| Crystal | Symmetry | System | Functional | Remark | Result | measured |
|---|---|---|---|---|---|---|
| Y3PdMg2 | P4/mmm, tetragonal | - | DFT-PBEsol | - | heat of formation -0.35 eV atom⁻¹ | - |
| Pd4AgAu2 | C2, monoclinic | Imm2 site ordering | SCAN+rVV10 | doubtful: it includes the strain energy of another functional's geometry | total energy with respect to the C2/c-ordered phase 6.938 meV atom⁻¹ | - |
| In5N2Sb3 | Imm2, orthorhombic | - | DFT-r2SCAN | - | maximum distance from In to its first-shell neighbors 3.418 Å | - |
| TaMo8 | I4/mmm, tetragonal | P = 3 GPa | DFT-PBEsol | doubtful: the k-mesh, or the interpolation on it, may be too coarse | electronic density of states near the Fermi level (within about 0.2 eV) 0.551 states/eV per atom | - |
| Si2CN4 | Aea2, orthorhombic | - | DFT-HSE06 | - | V/N 13.2 Å3/atom | - |
| C5H5Cl3GaN | P21/c, monoclinic | - | rVV10 | - | bulk modulus K 12 GPa | - |
| Fe2PtNiN | P4/mmm | at 10 GPa | SevenNet-0 (machine-learned potential) | - | shear modulus (VRH average) 68.47 GPa; Young's modulus E in the Hill approximation 182.8 GPa; c11 314.7 GPa; c12 109.3 GPa; c13 131.9 GPa; c33 287.6 GPa | - |
| AlB2-type CrB2 | P6/mmm | +1% uniaxial strain along [0001] | DFT-PBEsol | - | V/N 7.5 Å3/atom | unstrained CrB2 (P6/mmm): volume = 7.82 Å³/atom (diffraction) |
| WMoN2 | P-6m2 | on the lattice of NbMoN2 | PET-OMat-S (machine-learned potential) | - | Debye temperature from elastic constants 457.6 K | - |
| Ba2Au4Zn3Ga | P-4m2, tetragonal | - | DFT-r2SCAN | - | electronic density of states near the Fermi level (within about 0.2 eV) 0.412 states/eV per atom | - |
| BaSrScNbO6 | R3, rhombohedral | - | DFT-HSE06 | - | calculated band gap E_g 4.45 eV | - |
| Pt7Ni5 | Pmm2 | - | MEAM (force field) | - | shear modulus (VRH average) 67.03 GPa; Young's modulus E in the Hill approximation 183.7 GPa; isotropic Poisson ratio (VRH) 0.370; longitudinal sound velocity v_l (polycrystalline) 4.368 km s⁻¹; transverse acoustic velocity v_T in polycrystalline form 1.981 km s⁻¹; Debye temperature from elastic constants 279.7 K | - |